Calculated properties

Compound	Space group	Case	Functional	Remark	Volume [Å³ per atom]	expt.
Mg$_4$Ag$_4$Bi$_3$Sb	I4mm, no. 107	-	DFT-r2SCAN	-	23	-
PtAuO$_2$	P2/m, no. 10	-3% strain applied along the [001] axis	DFT-r2SCAN	-	14	-
SrWNiAs$_2$	I-4m2, no. 119	-	DFT (LDA)	-	19	-
Cu$_3$AgGa$_2$Al$_2$Te$_8$	C2, no. 5	+1.6% equibiaxial strain in (001)	DFT-r2SCAN	-	29	-
Hf$_3$NbN$_4$	Fmmm, no. 69	-	PET-OMat-S (machine-learned potential)	-	12	-
3R-LaCuO$_2$	-	-	DFT-HSE06	-	18	volume 18.10 Å³/atom (diffraction)
PtBiSe	Pmn2$_1$, no. 31	-	DFT-r2SCAN	-	24	-
CuAlW$_2$O$_8$	P-3m1, no. 164	-	DFT-PBEsol	-	13	-
Rb$_2$K$_2$AgAuSb$_2$	Pm, no. 6	-	PET-MAD-S 1.6 (machine-learned potential)	-	36	-
NaLi3PtO4	P1	Cm order with 54% unlike pairs	DFT-r2SCAN	-	11	-
Cs$_2$AuI$_3$Br$_2$	P-1, no. 2	-	DFT-PBEsol	-	43	-
In$_2$BiSe	R-3m, no. 166	-	DFT-r2SCAN	-	28	-
Rh3IrAl4	P4/mmm	+2% biaxial strain in the (110) plane	CHGNet 0.3.0 (machine-learned potential)	-	14	-
AgCuHgSnS$_4$	I-4, no. 82	-	PET-OMAD-S (machine-learned potential)	-	22	-
InAlS$_2$	R-3m, no. 166	-	SevenNet-0 (machine-learned potential)	-	21	-
Hf$_2$Ti$_2$C$_3$	C2/m, no. 12	-	DFT-PBEsol	-	13	-
TaTi$_2$SiC$_4$	P3m1, no. 156	-	PET-OMat-S (machine-learned potential)	-	13	-
Ag$_2$HgGeS$_2$Se$_2$	Fmm2, no. 42	-	MACE-MPA-0+D3(BJ) (machine-learned potential)	-	25	-
Ba$_3$La$_6$CoCu$_2$	P-31m, no. 162	67% unlike-species pairs, P-31m ordering	DFT-PBEsol	-	36	-
Mg$_2$Cd$_3$SSe$_4$	Imm2, no. 44	-	DFT-r2SCAN	-	27	-
CdPO$_2$F	P2$_1$/m, no. 11	-	SevenNet-0+D3(BJ) (machine-learned potential)	doubtful: it relaxed to a cell whose proportions differ from the given one's by over 8%	15	-
Fe$_4$Sb$_4$Se$_3$S	P1, no. 1	under 5 GPa pressure	DFT-r2SCAN	-	17	-
Ba$_2$TeSe$_2$	I4/mmm, no. 139	-	DFT-PBEsol	-	33	-
WCo	Pmma	-	DFT-HSE06	-	13	-
ScInAl$_2$N$_4$	Cmmm, no. 65	under 6 GPa pressure	DFT-r2SCAN	-	10	-
AlB2-type ZrB$_2$	-	+2% strain applied along the [0001] axis	MS-PBEl	-	10	unstrained ZrB2 (P6/mmm): volume 10.18 Å³/atom (diffraction)
CsTlCu$_2$Cl$_4$	I222, no. 23	-	PET-MAD-S 1.6+D3(BJ) (machine-learned potential)	-	29	-
D022 NbAl$_3$	I4/mmm, no. 139	-	TM	-	16	-
KOsOCl4	C2/m	+0.8% uniaxial strain along [010]	rev-vdW-DF2	-	22	-
Sr$_2$SnZr$_3$O$_9$	P4/mmm, no. 123	-	DFT-r2SCAN	-	14	-
Mo$_2$CrSi$_6$	C222, no. 21	-	MACE-MPA-0 (machine-learned potential)	-	13	-
SnGeO$_3$	P2$_1$/c, no. 14	-	r2SCAN+rVV10	-	17	-